Calculated properties

Calculations on spinel zinc chromite (structure optimized with r2SCAN+U) with G₀W₀@r2SCAN+U with spin-orbit coupling yield a calculated band gap of 4.27 eV.
With PBE+D3, we obtain for trirutile cobalt antimonate (remark: D3 may have made this false) a lattice constant a of 4.695 Å and a lattice constant c of 9.489 Å. When it is measured, a = 4.649, c = 9.276 Å (powder, neutron diffraction).
Calculations on α-titanium(III) oxide with revPBE yield a bulk modulus of 200 GPa. In the lab, it shows a bulk modulus of 206.44 GPa (α-Al2O3 type, 296 K, isothermal, Hill average of single-crystal constants, ultrasonic pulse).
Calculations on V2CAs MAX phase with DFT (PBEsol) yield a longitudinal speed of sound of 7.58 km/s, a transverse speed of sound of 4.33 km/s and a Debye temperature of 629 K. As measured, V2CAs (P63/mmc) has a Debye temperature of 444 K (211 MAX phase, calorimetric).
With RPBE, we obtain for α-magnesium bismuthide (No. 164) an elastic constant C33 of 62.1 GPa, an elastic constant C44 of 11.1 GPa and an elastic constant C66 of 13.5 GPa.
With rVV10, we obtain for Fe2Mo3O8 (No. 186) a lattice constant a of 5.861 Å and a lattice constant c of 9.911 Å. When Fe2Mo3O8 (P63mc) is measured, a = 5.773, c = 10.054 Å (diffraction).
Calculations on Mn3Sn (No. 194) with HSEsol yield an energy of formation of -0.07 eV/atom.
Calculations on Fe2MnGa (No. 225) with HSE06+D3 (remark: in its own antiferromagnetic order) yield a net moment of 0.00 μB/atom.
Calculations on orthorhombic sodium tetrafluoroborate with BLYP yield a volume of 13.1 Å³/atom. In the lab, NaBF4 (Cmcm) shows a volume of 12.11 Å³/atom (diffraction).
Calculations on Li2EuGeS4 (I-42m) with LAK yield a spin moment of Eu of 6.89 μB.
With LAK, we obtain for spinel germanium nitride a lattice constant a of 8.288 Å. Experiment gives Ge3N4 (Fd-3m) a = 8.213 Å (powder, X-ray diffraction).
Calculations on tellurantimony (antimony telluride) with DFT (PBEsol) (remark: without LO-TO splitting) yield a top optical phonon of 165 cm-1. Experiment gives it a highest zone-centre phonon of 165 cm⁻¹ (rhombohedral, Raman spectroscopy).